First-principles data

| Crystal | Symmetry | Case | Method | Result | lab value |
|---|---|---|---|---|---|
| PtAu | P-6m2 | +1% uniaxial strain along [0001] | WC | DOS near E$_F$ (about ±0.2 eV) 0.505 states/eV per atom; average v$_F$ 7.388 10⁵ m/s | - |
| ordered Ge$_{0.25}$Si$_{0.75}$ | Cm, #8 | -2% [001] uniaxial strain | GFN1-xTB (tight binding) | calculated direct gap E$_g$,dir 0.348 eV | - |
| TaVCN | Pmm2, #25 | -0.75% [100] uniaxial strain | r²SCAN | cell parameter a 2.747 Å; unit-cell parameter b 2.912 Å; c lattice constant 9.977 Å; ρ 10.73 g/cm3; mean nearest-neighbour distance 2.143 Å; minimum first-shell distance around Ta 2.182 Å | - |
| Nb$_2$MnSi$_6$ | C222, #21 | - | GGA-PBE | cell parameter a 4.632 Å; unit-cell parameter b 8.219 Å; c lattice constant 6.537 Å; ρ 5.462 g/cm3; mean nearest-neighbour distance 2.523 Å; minimum first-shell distance around Nb 2.559 Å | - |
| perovskite SrTaNO$_2$ | - | - | GGA-PBEsol | ρ 8.132 g/cm3; mean nearest-neighbour distance 2.139 Å; cell parameter a 5.596 Å; c lattice constant 8.204 Å; ⟨d$_{NN}$⟩ (Ta site, 6-fold coordination) 2.030 Å | a = 5.702, c = 8.054 Å (tetragonal perovskite) |
| gamma-CuI | F-43m | - | GGA-PBE | orientationally averaged effective hole mass (harmonic average) 0.411 m_0 | hole mass 1.4 m_e (from emission band temperature shift, exciton-electron collision emission) |
| sillimanite (Al$_2$SiO$_5$) | Pnma, #62 | ε$_{biax}$ = -0.8% in the (100) plane | MACE-MPA-0 (machine-learned potential) | volume 10.7 A^3/atom | unstrained Al2SiO5 (Pnma): volume 10.37 Å³/atom (diffraction) |
| BaMg$_2$P$_2$ | P-3m1, #164 | ε$_{biax}$ = +0.75% in the (0001) plane | optB88-vdW | orientationally averaged effective hole mass (harmonic average) 0.340 m_0; E$_{strain}$ 0.654 meV/atom; mean biaxial stress (tension positive) 0.933 GPa | - |